{"compound": "Ni3PtSi4", "space_group": "P2_1/m", "method": "r2SCAN", "bulk modulus [GPa]": 184}
{"compound": "LiSnP", "space_group": "P6_3mc", "method": "r2SCAN", "density [g/cm³]": 3.59, "energy above competing phases [meV/atom]": 41, "cohesive energy [eV/atom]": 3.12}
{"compound": "NaMgH3", "space_group": "Pnma", "system": "start: r²SCAN", "method": "GW (G0W0 from r²SCAN)", "calculated band gap [eV]": 6.22}
{"compound": "Cu4MnTe4", "space_group": "I-42m", "method": "r2SCAN", "formation energy [eV per atom]": -0.19}
{"compound": "SbSiTe3", "space_group": "R3m", "method": "r²SCAN+rVV10", "magnetic moment [μB per atom]": 0.00}
{"compound": "Sr2Ca2P2O", "space_group": "I4/mmm", "method": "r2SCAN", "volume [Å³ per atom]": 23.5}
{"compound": "Lu2TeO6", "space_group": "P4_2/mnm", "method": "HSE06", "calculated least direct gap [eV]": 4.70, "calculated band gap with spin-orbit coupling [eV]": 4.71, "density [g/cm³]": 8.10, "energy above competing phases [meV/atom]": 52}
{"compound": "Si2TeS", "space_group": "Pm", "method": "r²SCAN+rVV10", "density [g/cm³]": 3.88, "energy above competing phases [meV/atom]": 463, "cohesive energy [eV/atom]": 3.66, "states at Fermi level [per eV per atom]": 0.06}
{"compound": "Nd2Pt2O7", "space_group": "Fd-3m", "method": "TASK", "remark": "4f levels left out", "calculated band gap [eV]": 1.53}
{"compound": "Gd5Ru2O12", "space_group": "C2/m", "method": "r2SCAN", "density [g/cm³]": 7.59, "energy above competing phases [meV/atom]": -27, "cohesive energy [eV/atom]": 6.44}
{"compound": "antiperovskite Ti3InC", "space_group": "Pm-3m", "method": "r2SCAN", "plasma energy in r2SCAN [eV]": 2.88, "resistivity at 300 K of a square wire 8 nm wide in r2SCAN [μΩ cm]": 65.4, "phonon-limited resistivity at 77 K by Ziman's formula in r2SCAN [μΩ cm]": 5.21, "Drude lifetime of the electrons at 300 K in r2SCAN [fs]": 13.7, "rise of the phonon-limited resistivity with temperature at 300 K in r2SCAN [% per K]": 0.389, "ratio of the highest to the lowest resistivity by direction in r2SCAN": 1.00}
{"compound": "MnSn2", "space_group": "I4/mcm", "method": "r2SCAN", "share of the positive part of the expansion at 300 K that modes with a negative Grüneisen parameter cancel, by r2SCAN [%]": 0.00, "mean linear thermal expansion at 300 K in the full quasi-harmonic approximation by r2SCAN [10⁻⁶/K]": 28.8, "product of Young's modulus and the square of r2SCAN's mean linear expansion at 300 K [J/(m³ K²)]": 58.8}
{"compound": "RhPb2", "space_group": "I4/mcm", "method": "r2SCAN", "magnetic moment [μB per atom]": 0.00}
{"compound": "SrZnGa", "space_group": "Imm2", "method": "r2SCAN", "root-mean-square Fermi velocity [10⁵ m/s]": 5.12, "plasma frequency along a [eV]": 3.76, "plasma frequency along b [eV]": 3.02, "plasma frequency along c [eV]": 3.38}
{"compound": "SrPt2As2", "space_group": "P2_1/c", "system": "element: Sr", "method": "a learned potential, harmonic, on a structure that the potential relaxed and DFT didn't", "lowest optical phonon at Γ (negative if imaginary) by a learned potential [cm⁻¹]": 48, "highest phonon at Γ without the LO shift by a learned potential [cm⁻¹]": 237, "lowest phonon among the waves that double the cell (negative if imaginary) by a learned potential [cm⁻¹]": 32, "most imaginary phonon (negative, or 0 if there is none) by a learned potential [cm⁻¹]": 0, "top of the phonon spectrum by a learned potential [cm⁻¹]": 244, "mean phonon frequency by a learned potential [cm⁻¹]": 131}
{"compound": "CdGa4Sb4S", "space_group": "R3m", "method": "r²SCAN+rVV10", "lattice thermal conductivity along a at 300 K by the Boltzmann equation in r2SCAN [W/(m K)]": 14.33, "lattice thermal conductivity along b at 300 K by the Boltzmann equation in r2SCAN [W/(m K)]": 14.33, "lattice thermal conductivity along c at 300 K by the Boltzmann equation in r2SCAN [W/(m K)]": 9.44, "free path beyond which half of the heat is carried at 300 K by the Boltzmann equation in r2SCAN [nm]": 153.8, "mean lattice thermal conductivity with one isotope of each element at 300 K by the Boltzmann equation in r2SCAN [W/(m K)]": 12.92, "share of the heat-carrying phonons' scattering that is by four-phonon collisions at 300 K by the Boltzmann equation in r2SCAN [%]": 17.0}
{"compound": "ZnInAsSe", "space_group": "R3m", "method": "r²SCAN+rVV10", "density [g/cm³]": 5.44, "energy above competing phases [meV/atom]": 49, "cohesive energy [eV/atom]": 3.07}
{"compound": "Nb11W5", "space_group": "Pm-3m", "method": "r2SCAN", "shear modulus [GPa]": 41, "Young's modulus [GPa]": 115}
{"compound": "sinoite (Si2ON2)", "method": "Boltzmann equation in the hybrid HSE06", "share of the lattice thermal conductivity that is tunnelling between modes at 300 K by the Boltzmann equation in HSE06 [%]": 0.25, "ratio of the best direction's lattice thermal conductivity to the worst's at 300 K by the Boltzmann equation in HSE06": 1.29, "lattice thermal conductivity in its worst direction at 300 K by the Boltzmann equation in HSE06 [W/(m K)]": 76.67, "mean width of the phonons, as a share of their frequency, at 300 K by the Boltzmann equation in HSE06 [%]": 0.35, "mean lattice thermal conductivity in HSE06 at 300 K [W/(m K)]": 91.41}
{"compound": "Sc3ZrN4", "space_group": "Pm-3m", "method": "r2SCAN", "formation energy [eV per atom]": -2.17}
{"compound": "Y3InO6", "space_group": "R-3", "method": "TASK", "calculated band gap [eV]": 5.61, "expt.": "Y1.5In0.5O3 (alloy, Ia-3): band gap = 4.7 eV (film, UV-vis transmission)"}
{"compound": "(0001) LaMg2Bi2 surface", "space_group": "P-3m1", "method": "PBEsol", "surface energy [J/m²]": 0.51}
{"compound": "ZnBe2Te3", "space_group": "Imm2", "system": "temperature: 300, mass of: Be, mass: 36.0", "method": "Boltzmann equation in r²SCAN, with Be's mass set to 36", "mean lattice thermal conductivity at 300 K by the Boltzmann equation in r2SCAN, with one element's mass changed [W/(m K)]": 19.60, "lattice thermal conductivity in its best direction at 300 K by the Boltzmann equation in r2SCAN, with one element's mass changed [W/(m K)]": 21.53, "lattice thermal conductivity in its worst direction at 300 K by the Boltzmann equation in r2SCAN, with one element's mass changed [W/(m K)]": 18.18, "ratio of the best direction's lattice thermal conductivity to the worst's at 300 K by the Boltzmann equation in r2SCAN, with one element's mass changed": 1.18, "mean lattice thermal conductivity with one isotope of each element at 300 K by the Boltzmann equation in r2SCAN, with one element's mass changed [W/(m K)]": 20.90, "mean width of the phonons, as a share of their frequency, at 300 K by the Boltzmann equation in r2SCAN, with one element's mass changed [%]": 0.58}
{"compound": "(131) TlEr3Te2 surface", "space_group": "C2/m", "method": "r²SCAN+rVV10", "surface energy [J/m²]": 0.77}